PBEsol gives CrFePt3Ni3 (P-4m2) a net magnetization of 1.0 μ_B/atom. LDA predicts that L10 FePd (at 1.5 GPa) has a net magnetization of 1.6 μ_B/atom. Experiment gives FePd (alloy, Fm-3m) at ambient pressure a saturation moment per atom of 1.685 μB (magnetic induction). MS2 predicts that Nb2VCN2 (I4mm) has a net magnetization of 0.3 μ_B/atom. LDA predicts that VPtSe4 (P2/m) (on the lattice of VPtS4) has a net magnetization of 0.2 μ_B/atom. PBEsol gives monoclinic Nb3CrC2 (Cm) (lattice parameters set to Nb3WC2 values) a net magnetization of 0.0 μ_B/atom. PBE gives orthorhombic Fe4Co (Fmmm) (-1% [010] uniaxial strain) a net magnetization of 2.3 μ_B/atom. PBEsol predicts that Nb3VSe4Te4 (P3m1) (+1% biaxial strain in the (10-10) plane) has a net magnetization of 0.1 μ_B/atom. HSE06 predicts that tetragonal Nd2FeScO6 (P4/mmm) (lattice parameters set to La2FeScO6 values) has a net magnetization of 0.9 μ_B/atom. r²SCAN predicts that monoclinic Ca2FeIn2O6 (C2/m) has a net magnetization of 0.0 μ_B/atom. PBE predicts that L12 MnNi3 has a net magnetization of 1.2 μ_B/atom. Experiment gives it a saturation moment per atom of 1.1 μB (Cu3Au type, 0 K, ordered state). PBE predicts that tetragonal MnO2 (P42nm) (ε_biax = -3% in the (001) plane) has a net magnetization of 0.0 μ_B/atom. optB88-vdW predicts that hexagonal MnSi (P63/mmc) (initial structure: NiAs type) has a net magnetization of 0.1 μ_B/atom. Measurements on MnSi (P213) find a saturation moment per atom of 0.2 μB (below Curie temperature). WC gives tetragonal Fe2Ni (I4/mmm) a net magnetization of 1.9 μ_B/atom. r²SCAN predicts that monoclinic Ca2V3O8 (C2/m) has a net magnetization of 0.2 μ_B/atom. PBEsol gives orthorhombic LiCrTiO4 (Imma) (ε_biax = +1.6% in the (010) plane) a net magnetization of 0.0 μ_B/atom. PBEsol gives orthorhombic FeCoB2 (Pmn21) ((001) biaxial strain, ε_∥ = +3%, ε_⊥ = 0) a net magnetization of 0.3 μ_B/atom.